DFT results

monoclinic CoGe (C2/m), +3% shear strain between [010] and [100] by PBE => average nearest-neighbor distance 2.382 Å, d_min(Co–first shell) 2.357 Å, distance from Co to its farthest first-shell neighbor 2.749 Å
NiAs-type cobalt monoantimonide by r²SCAN => formation energy -0.1 eV per atom; vs observed: formation enthalpy = -41.8 kJ/mol (γ)
ZrZn2Al (P4/mmm), on the lattice of ZrZn2Ga by PBE => elastic tensor component C13 57.87 GPa, elastic tensor component C33 165.1 GPa, elastic tensor component C44 73.66 GPa, Poisson's ratio (Voigt–Reuss–Hill average) 0.224, polycrystalline longitudinal sound velocity 5.559 km/s, polycrystalline transverse sound velocity 3.315 km/s
B6N5P (P-6m2, #187) by PBE+D3(BJ) => directionally averaged hole effective mass (harmonic mean) 0.106 m_e
LaPd5 (P6/mmm, #191), under biaxial strain of +3% in the (0001) plane by r²SCAN => average volume per atom 19 Å3/atom; vs observed: unstrained LaPd5 (P6/mmm): volume = 17.97 Å³/atom (diffraction)
B2 sodium chloride (Pm-3m, #221) by LDA => formation energy -1.9 eV per atom; vs observed: NaCl (cubic, Fm-3m): formation enthalpy = -411.3 kJ/mol, or -2.131 eV/atom (298 K)
ordered Ba0.5Ca0.5Hf0.5Zr0.5O3 (F-43m, #216) by r²SCAN => mass per unit volume 6.353 g/cc, average nearest-neighbor distance 2.235 Å, lattice parameter a 8.281 Å, average of the 12 shortest interatomic distances from the Ba site 2.928 Å
PbAl2HfO6 (P4/mmm, #123) by MACE-MPA-0 (machine-learned potential) (remark: without LO-TO splitting) => ω_max(Γ) 841 cm^-1
barringerite (diiron phosphide) by WC => total magnetic moment per atom 0.9 μ_B/atom; vs observed: saturation moment per atom = 0.98 μB (hexagonal)
ordered Si0.5Ge0.5 (P63/mmc, #194) by PBE => formation energy 0.4 eV per atom
HgMg2STe2 (P3m1, #156) by PET-OMat-S (machine-learned potential) => elastic tensor component C44 13.51 GPa, Poisson's ratio (Voigt–Reuss–Hill average) 0.334, polycrystalline longitudinal sound velocity 3.481 km/s, polycrystalline transverse sound velocity 1.737 km/s, Debye temperature derived from elastic moduli 184.3 K
ordered Ga4Sn0.5Ge0.5O8 (P-1, #2), under biaxial strain of -2% in the (010) plane by PBEsol+D3 (remark: doubtful) => directionally averaged hole effective mass (harmonic mean) 2.955 m_e